We ran MACE-MPA-0 (machine-learned potential) on CuNi4FeS8 (F-43m, no. 216) and found that its volume is 15.2 Å³/atom.
We ran PBEsol on C15 TaV2 (Fd-3m) (+1.6% uniaxial strain along [111]) and found that its volume is 14.7 Å³/atom. As measured, unstrained TaV2 (Fd-3m) has a volume of 15.29 Å³/atom (diffraction).